DFT results

| Crystal | Space group | System | measured | Method | Remark | Result |
|---|---|---|---|---|---|---|
| Li3AlGa2S6 | - | 2D sheet | - | GGA-PBE | - | ionization potential 7.00 eV |
| tetragonal In5Ga3N8 | P-4 | +1% biaxial strain in the (001) plane | - | r²SCAN | - | calculated band gap 0.32 eV |
| orthorhombic In3PAsBi | Imm2 | - | - | LDA | without LO-TO splitting | highest zone-center phonon 288 cm-1 |
| trigonal TaWS2Se2 | P3m1 | - | - | r²SCAN | doubtful: the average over energy may be far from the value at the Fermi level itself, and can even change the other way | density of states within about 0.2 eV of the Fermi level 0.417 states/eV per atom |
| KTaO3 | Pm-3m | +2.4% biaxial strain in the (111) plane, other dimensions held | unstrained KTaO3 (Pm-3m): highest zone-centre phonon = 543 cm⁻¹ (powder, 300 K, infrared reflectivity) | r²SCAN | without LO-TO splitting | highest zone-center phonon 486 cm-1 |
| AlNbO4 | P-4m2 | at 10 GPa | - | GGA-PBEsol | - | volume 9.3 Å³/atom |
| 4H-germanium carbide | - | - | - | GGA-PBEsol | - | volume 11.9 Å³/atom |
| C | - | sheet, -1.5% uniaxial strain along a shortest lattice vector | - | PET-MAD-S 1.6 (machine-learned potential) | - | lowest optical phonon at the zone centre (negative if imaginary) 811.8 cm⁻¹ |
| tetragonal barium titanium oxide | P4mm | -1.2% biaxial strain in the (001) plane | unstrained BaTiO3 (perovskite, P4mm): static permittivity = 1700 (ceramic) | GGA-PBE | doubtful | static dielectric constant 301.9 |
| trigonal Co10NiCu | P3m1 | +1.6% biaxial strain in the (0001) plane, other dimensions held | - | EAM (force field) | - | energy relative to the unstrained cell 6.851 meV/atom; mean in-plane stress, positive in tension 5.868 GPa |
| lanarkite (Pb2SO5) | - | - | - | PBE0@PBE | - | calculated band gap 5.04 eV |
| monoclinic Sc2GaAl3N6 | Cm | - | - | LDA | - | electron effective mass 0.30 m_e |
| orthorhombic Pt2GeSi | Pmc2_1 | -1.5% uniaxial strain along [010] | - | GGA-PBEsol | - | density of states within about 0.4 eV of the Fermi level 0.253 states/eV per atom; energy relative to the unstrained cell 1.968 meV/atom; uniaxial stress, positive in tension -2.521 GPa |
| orthorhombic HfWO5 | Pmn2_1 | +1% biaxial strain in the (010) plane | - | r²SCAN | - | calculated smallest direct gap 1.024 eV |
| NaLiTa2O6 | R3 | - | - | GGA-PBE | - | volume 11.7 Å³/atom |
| PtNiGe2 | P21/m | - | - | GGA-PBEsol | - | density of states within about 0.2 eV of the Fermi level 0.367 states/eV per atom |